DFT results

1. TaNbO4F2 in Pmmm, 3 + 3 superlattice: DFT-PBE calculated band-gap energy 1.0 eV
2. trigonal Bi1 Ga2 In2 P2 Sb1 in No. 156, superlattice with 2/2 periodicity: DFT (LDA) cell volume per atom 27 A^3/atom
3. V2TaNbO8 in P-4m2, 2 + 2 superlattice: DFT-r2SCAN net magnetization 0.3 Bohr magnetons per atom
4. hexagonal Cu1 Mg2 O4 Zn1 in No. 187, superlattice with 1/1 periodicity: SevenNet-0 (machine-learned potential) bulk modulus B 132 GPa
5. rhombohedral Li2 Nb1 O6 Ta1 in No. 146, superlattice with 1/1 periodicity: DFT-r2SCAN calculated band-gap energy 4.0 eV
6. InGaSe2, sheet, two layers, turned 180°, Se over a hollow: PBE0@PBE calculated smallest direct gap 2.315 eV
7. tetragonal Hf1 O6 Sr2 Ta1 in No. 123, superlattice with 2/2 periodicity: MACE-MPA-0 (machine-learned potential) cell volume per atom 14 A^3/atom
8. Bi2 Ge1 Se1 Te3, ultrathin sheet: DFT-PBEsol calculated smallest direct gap 0.757 eV
9. trigonal Al1 Ga2 In1 Sb4 in No. 156, superlattice with 2/2 periodicity: PET-OMat-S (machine-learned potential) formation energy -0.1 eV atom⁻¹
10. cubic Ba4 Se3 Te1 in No. 221: PBE+D3 electron effective mass 0.39 mₑ
11. trigonal C1 N1 Ta1 W1 in No. 156, superlattice with 1/1 periodicity: revPBE DOS near EF (about ±0.4 eV) 0.263 states/eV per atom
12. Mn2CoNiSi2 in P-3m1, 2 + 2 superlattice: PET-OMat-S (machine-learned potential) formation energy -0.4 eV atom⁻¹
13. Zn2PBr, sheet, two layers, parallel, Br over Br: DFT-r2SCAN calculated smallest direct gap 0.413 eV
14. BaMg2Bi2 in P-3m1: MACE-MPA-0 (machine-learned potential) cell volume per atom 35 A^3/atom; vs experiment: volume = 33.63 Å³/atom (diffraction)
15. orthorhombic Au2 Er1 Th1 in No. 51, superlattice with 1/1 periodicity: DFT-r2SCAN net magnetization 0.7 Bohr magnetons per atom
16. SbBiSeTe2, sheet, two layers, parallel, Te over Se: DFT-HSE06 calculated smallest direct gap 0.759 eV
17. Ga1 Te1, ultrathin sheet: HSEsol calculated band-gap energy 2.2 eV
18. Ga1 In1 Se1 Te1, ultrathin sheet, bilayer, 180° twist, Se on top of In: r²SCAN+D3(BJ) calculated band-gap energy 0.6 eV
19. Ga1 Se1, ultrathin sheet, bilayer, parallel stacking, Se over Ga: DFT (LDA) ionisation energy 5.6 eV
20. Cs2V2I3Br3 in P-6m2, 1 + 1 superlattice: DFT-PBEsol net magnetization 0.6 Bohr magnetons per atom
21. Be1 C1 S1 Si1, ultrathin sheet: DFT-r2SCAN (remark: doubtful) ionisation energy 5.0 eV
22. LaYRh2As2 in Imm2, 1 + 1 superlattice: DFT-PBEsol formation energy -1.1 eV atom⁻¹
23. orthorhombic Hf1 O4 V1 in No. 65, superlattice with 1/1 periodicity: LAK maximum local spin moment 1.020 μB
24. hexagonal Mo2 N4 Ti1 V1 in No. 187, superlattice with 1/1 periodicity: DFT-PBEsol cell volume per atom 9 A^3/atom